DFT results

compound & symmetry & system & functional & remark & result & lab value \\
\hline
CaRuPb2O6 & R-3 & +4.5% uniaxial strain along [1-100], other dimensions held & PBEsol & - & magnetization M 0.16 μ_B/atom & - \\
WCrSi4C6 & P3m1, No. 156 & +0.8% biaxial strain in the (0001) plane & PBEsol & - & average volume per atom 11.0 Å³/atom & - \\
intermetallic AlTi4W5 & P4/mmm, No. 123 & - & PBEsol & - & density of electronic states g(E) within roughly 0.2 eV on either side of the Fermi level 1.138 states/eV per atom; elastic constant C12 169.3 GPa; elastic constant C44 48.09 GPa & - \\
KNaCdSnS4 & I-4 & - & r2SCAN & - & average volume per atom 26.7 Å³/atom & - \\
Sr2CN2H2 & P-3m1 & - & PBEsol & without LO-TO splitting & highest optical phonon frequency at Γ 2100 cm⁻¹ & - \\
Lu2YAlO6 & R-3 & on the lattice of La2YAlO6 & r2SCAN & - & nearest-neighbor distance averaged over all atoms 2.062 angstrom; mean bond length between the Lu site and its 6 nearest neighbours 2.293 angstrom & - \\
TiPdAu & I4mm & - & SOGGA & - & bulk modulus 192 GPa & - \\
Ba4TeSI2 & P2/m, No. 10 & - & r2SCAN & - & average volume per atom 40.5 Å³/atom & - \\
scheelite SrWO4 & I41/a & -3% uniaxial strain along [110] & AK13 & doubtful & reciprocal of the direction-averaged inverse hole effective mass 3.014 m0 & - \\
Ba2PtNiSb2 (barium platinum nickel antimonide) & P-6m2, No. 187 & - & GAM & - & average volume per atom 30.9 Å³/atom & - \\
CaAgCl4 (calcium silver chloride) & I4/mcm, No. 140 & - & OFR2 & - & density of electronic states g(E) within roughly 0.4 eV on either side of the Fermi level 0.371 states/eV per atom & - \\
NiAgPd3Al & P-6m2 & - & EAM (force field) & - & bulk modulus 133 GPa & - \\
Li5PO & P4/mmm, No. 123 & - & MACE-MPA-0 (machine-learned potential) & - & average volume per atom 11.2 Å³/atom & - \\
NiPdPb2O8 (nickel palladium lead oxide) & Imm2, No. 44 & - & HSE06 & doubtful & computed band gap 1.01 eV & - \\
1T-vanadium(IV) telluride & - & spins alternating (10-10) planes & rev-vdW-DF2 & - & magnetization M 0.00 μ_B/atom & - \\
hexagonal close-packed palladium & - & - & LAK & - & average volume per atom 16.4 Å³/atom & Pd (Fm-3m): volume = 14.71 Å³/atom (diffraction) \\
MgInCl5 (magnesium indium chloride) & Immm, No. 71 & - & MS2 & - & electron effective mass m* 0.43 m0 & - \\
Pb4GaVO8 (lead gallium vanadium oxide) & Cmmm, No. 65 & at 2 GPa & r2SCAN & - & reciprocal of the direction-averaged inverse hole effective mass 0.447 m0 & - \\
lead(II) zirconate & Pbam, No. 55 & - & r2SCAN & - & average volume per atom 14.4 Å³/atom & volume = 14.27 Å³/atom (100 K, diffraction) \\
intermetallic Co3CuAl4 & Pmmm, No. 47 & - & RPA@PBEsol & doubtful: it includes the strain energy of another functional's geometry & heat of formation -0.41 eV/atom & - \\
KMoOsO6 (potassium molybdenum osmium oxide) & P312, No. 149 & on the lattice of KCrOsO6 & LDA+U & - & max. atomic spin moment ms 1.223 μB & - \\
intermetallic FeNi3Ag & Cmcm, No. 63 & - & PBEsol & - & lowest zone-center optical phonon frequency (negative if imaginary) 104.9 cm⁻¹ & - \\
Cu2TiN2 (copper titanium nitride) & P-3m1, No. 164 & - & LDA & - & density of electronic states g(E) within roughly 0.2 eV on either side of the Fermi level 0.159 states/eV per atom; Hill-averaged shear modulus GH 103.2 GPa; Young's modulus E in the Hill approximation 267.1 GPa; elastic constant C11 409.8 GPa; elastic constant C12 142.8 GPa; elastic constant C13 158.9 GPa & - \\
elemental tantalum & Im-3m, No. 229 & - & PBEsol & - & density of electronic states g(E) within roughly 0.2 eV on either side of the Fermi level 1.331 states/eV per atom; ⟨vF⟩ 6.054 10⁵ m/s; Hill-averaged shear modulus GH 70.37 GPa; Young's modulus E in the Hill approximation 189.8 GPa; energy relative to the Pm-3n phase -38.53 meV per atom; Poisson's ratio (Voigt–Reuss–Hill average) 0.349 & shear modulus = 69 GPa (bcc (A2)), Young's modulus = 186.2 GPa (bcc), Poisson's ratio = 0.342 (fiber) \\